DFT results

Task: estimate the PET-OMat-S (machine-learned potential) result for Al4As2PSb (Pm, #6) (-3% biaxial strain in the (001) plane, other dimensions held) (remark: without LO-TO splitting).
Answer: highest zone-center phonon frequency 417 cm-1

Task: estimate the rSCAN result for GeO7SiY2 (Cm, #8) (-1.5% uniaxial strain along [001]).
Answer: calculated band gap 5.09 eV

Task: estimate the DFT (PBEsol) result for rock-salt CTa (+3% uniaxial strain along [001]) (remark: without LO-TO splitting).
Answer: highest zone-center phonon frequency 572 cm-1

Q: What does DFT-LDA give for P2PbSn (R3m, #160) (+3% biaxial strain in the (0001) plane)?
A: The energy relative to the unstrained cell is 14.21 meV/atom and the mean in-plane stress, positive in tension is 2.410 GPa.

Q: What does LDA+SOC give for AuNa (Fd-3m, #227)?
A: The density of states within about 0.2 eV of the Fermi level is 0.321 states/eV per atom.

Task: estimate the RPBE result for InO6Sc3 (R3, #146).
Answer: volume 12.6 Å³/atom

Q: What does DFT (PBEsol) give for HgPbS2 (P3m1, #156)?
A: The mean electron effective mass is 0.17 m_e.

Q: What does r2SCAN meta-GGA give for delafossite CuN2Ta (-1.2% biaxial strain in the (0001) plane)?
A: The calculated band gap is 0.68 eV.
When unstrained CuN2Ta (delafossite, R-3m) is measured, the band gap is 1.5 eV (powder, diffuse reflectance).

Task: estimate the DFT-LDA result for B2 CoFe.
Answer: volume 10.7 Å³/atom
Experiment gives it a volume of 11.66 Å³/atom (diffraction).

Q: What does DFT-LDA give for cubic NiO6Sr2W (Fm-3m, #225)?
A: The largest spin moment on one atom is 1.543 μB.
Experiment gives NiO6Sr2W (tetragonal B-site ordered double perovskite, I4/m) an ordered moment of 1.9 μB (for Ni, 1.5 K, neutron powder diffraction).

Task: estimate the PET-OMat-S (machine-learned potential) result for MgO6Sr2W (I4/m, #87) (+2% biaxial strain in the (001) plane, other dimensions held).
Answer: lowest optical phonon at the zone centre (negative if imaginary) -50.68 cm⁻¹

Q: What does DFT (PBE) give for MoNb2W (Cmm2, #35) (-0.8% uniaxial strain along [100])?
A: The density of states within about 0.2 eV of the Fermi level is 0.661 states/eV per atom, the mean Fermi velocity is 6.108 10⁵ m/s, the energy relative to the unstrained cell is 1.177 meV/atom and the uniaxial stress, positive in tension is -2.260 GPa.

Q: What does PET-OMat-S (machine-learned potential) give for Co6Ge5PtZr (P-6m2, #187)?
A: The volume is 13.4 Å³/atom.

Q: What does DFT (PBE) give for 3C-SiC (F-43m) (-1.5% biaxial strain in the (111) plane)?
A: The calculated smallest direct gap is 4.453 eV.
Experimentally, unstrained SiC (3C, F-43m) has a smallest direct gap of 6.0 eV (298 K).

Q: What does DFT (PBEsol) give for PdSi2Ti (Pmn21, #31) (+1% uniaxial strain along [001])?
A: The volume is 14.2 Å³/atom.

Q: What does DFT (PBE) give for NbO10TaV2 (Amm2, #38) (+2% biaxial strain in the (001) plane) (remark: doubtful)?
A: The hole mass (harmonic mean over directions) is 2.203 m_e.